Calculated properties

Ni<sub>5</sub>Ag<sub>3</sub> intermetallic (Cmmm), lattice fixed to that of Ni<sub>5</sub>Cu<sub>3</sub> / DFT-PBEsol / DOS within ~0.2 eV of E<sub>F</sub> 1.182 states/eV per atom / spin polarisation of the electronic states near the Fermi level -51.76 % / maximum atom-resolved spin moment 0.382 μB
AgCuSe<sub>6</sub> (silver copper selenide) (C2/m), +1% biaxial strain parallel to (100) / r2SCAN+rVV10 / DOS within ~0.2 eV of E<sub>F</sub> 0.327 states/eV per atom / E<sub>strain</sub> 0.697 meV per atom / average in-plane stress (tensile positive) 0.511 GPa
ordered Cd<sub>0.5</sub>Hg<sub>0.5</sub>Se<sub>0.75</sub>S<sub>0.25</sub> (Pm) / Hartree-Fock / onset energy of strong light absorption (abs. coeff. 10/μm) 7.002 eV / R at 589 nm 10.94 % / real refractive index (589 nm) 1.988 / absorption index k at 589 nm 0.000 / real refractive index (193 nm) 2.402 / absorption index k at 193 nm 0.000
Ca2BiTaO6 (Fm-3m) / MACE-MPA-0 (machine-learned potential) (remark: without LO-TO splitting) / highest optical phonon frequency at Γ 820 cm^-1
TaVMoGa<sub>4</sub> intermetallic (I-4m2) / MS0 (remark: doubtful: it includes the strain energy of another functional's geometry) / formation enthalpy -0.18 eV atom⁻¹
WRu5Al4 (P4/mmm) / DFT-HSE06 / DOS within ~0.2 eV of E<sub>F</sub> 0.390 states/eV per atom
MnAg<sub>3</sub> intermetallic (P4/mmm), shear strain of +3.6% between the [110] and [001] directions / DFT-PBEsol / average nearest-neighbor distance 2.814 Å / shortest bond length from Mn to its first coordination sphere 2.814 Å / distance from Mn to its farthest first-shell neighbor 2.887 Å
Ga<sub>2</sub>InBSb<sub>4</sub> (P-4m2) / DFT-PBEsol (remark: without LO-TO splitting) / highest optical phonon frequency at Γ 454 cm^-1
Ta<sub>5</sub>CoRu<sub>5</sub>Pt intermetallic (Imm2), shear strain of +6.75% between the [010] and [001] directions / vdW-DF / DOS within ~0.4 eV of E<sub>F</sub> 0.760 states/eV per atom
Hf<sub>2</sub>Ir intermetallic (I4/mcm) / PET-OMAD-S (machine-learned potential) / volume per atom 19.3 Å^3/atom
CrGaB2O6 (R-3), +1.5% uniaxial strain along [0001] / DFT-HSE06 / computed band-gap energy 5.11 eV
Cs<sub>2</sub>TlScCl<sub>6</sub> (cesium thallium scandium chloride) (P4/mmm) / PET-OMAD-S (machine-learned potential) (remark: without LO-TO splitting) / highest optical phonon frequency at Γ 371 cm^-1
U2Cr3Si (P63/mmc) / DFT-r2SCAN / computed band-gap energy 0.00 eV
YClAt<sub>2</sub> (R3m) / PET-MAD-S 1.6+D3(BJ) (machine-learned potential) / minimum optical phonon frequency ω<sub>min</sub> at the Γ point (imaginary modes negative) 43.30 cm^-1
C5H9NO6S (P-1) / PET-OMAD-S+D3(BJ) (machine-learned potential) / volume per atom 9.3 Å^3/atom; vs lab value: volume = 10.08 Å³/atom (295 K, diffraction)
Pd<sub>6</sub>HfGe<sub>4</sub> (palladium hafnium germanide) (P-6m2) / PET-OMat-S (machine-learned potential) / minimum optical phonon frequency ω<sub>min</sub> at the Γ point (imaginary modes negative) 66.96 cm^-1
CrNiF<sub>6</sub> (chromium nickel fluoride) (R-3) / r2SCAN+rVV10 / formation enthalpy -2.61 eV atom⁻¹
Cd2FeHgTe4 (Pmm2), +2.25% uniaxial strain along [010], other dimensions held / DFT-PBEsol / magnetization M 0.00 Bohr magnetons per atom
FeHf2Ga2 (P4/mbm) / DFT-r2SCAN / volume per atom 17.0 Å^3/atom
PdNiSn2 (P4mm), +1.5% biaxial strain in the (001) plane / DFT (LDA) / DOS within ~0.2 eV of E<sub>F</sub> 0.420 states/eV per atom / mean Fermi velocity ⟨v<sub>F</sub>⟩ 5.615 10⁵ m/s
MgSiCo2 (Fm-3m) / DFT-PBEsol / single-crystal elastic constant C44 112.3 GPa / Poisson's ratio (Hill) 0.276 / polycrystalline P-wave velocity 7.058 km/s / speed of sound (shear waves, polycrystal) 3.927 km/s / Debye temperature from elastic constants 581.8 K
hexachlorobenzene (C<sub>6</sub>Cl<sub>6</sub>) / BEEF-vdW / conduction-band effective mass 0.79 m_e
Hf<sub>4</sub>Mn intermetallic (Ibam) / DFT-PBEsol / density 12.98 g/cc / average nearest-neighbor distance 2.651 Å / lattice parameter a 5.796 Å / cell length c 5.340 Å / Mn-site bond length averaged over the 10 nearest neighbours 2.669 Å
ScPt<sub>6</sub>Ag intermetallic (P4/mmm), +0.8% biaxial strain parallel to (001) / DFT-r2SCAN / out-of-plane strain normal to (001) -0.926 %